{"formula": "molybdenum zirconium titanium silicide (MoZr2TiSi8)", "sg": "Amm2", "xc": "DFT-PBEsol", "formation energy [eV per atom]": -0.58}
{"formula": "rutile MgF2", "sg": "P42/mnm", "case": "at 10 GPa", "xc": "DFT-r2SCAN", "change in volume [%]": -7.402}
{"formula": "Cd2Zn3S3Se2", "sg": "R3m", "xc": "DFT-r2SCAN", "lattice constant a [Å]": 4.018, "lattice constant c [Å]": 49.60, "density [g/cm³]": 4.849, "mean distance to the nearest neighbour [Å]": 2.390, "shortest distance from Cd to its first shell of neighbours [Å]": 2.514, "longest distance from Cd to its first shell of neighbours [Å]": 2.643}
{"formula": "CuAsF4", "sg": "Cmmm", "case": "at 6 GPa", "xc": "DFT-PBE", "remark": "doubtful", "density of states within about 0.2 eV of the Fermi level [states/eV per atom]": 0.502}
{"formula": "strontium manganese oxide (SrMn2O4)", "sg": "Pnma", "xc": "PBE+U", "formation energy [eV per atom]": -2.33}
{"formula": "nickel tungsten oxide (NiWO4)", "sg": "P2/c", "case": "+2.4% uniaxial strain along [100], other dimensions held", "xc": "DFT-PBE", "mean electron effective mass [electron masses]": 0.96}
{"formula": "palladium sulfide (PdS2)", "sg": "P-3m1", "case": "at 3 GPa", "xc": "optB88-vdW", "volume [Å³ per atom]": 17.1, "experiment": "PdS2 (Pbca) at ambient pressure: volume = 18.99 Å³/atom (diffraction)"}
{"formula": "InBAl2N4", "sg": "P-42m", "xc": "DFT-r2SCAN", "formation energy [eV per atom]": -0.82}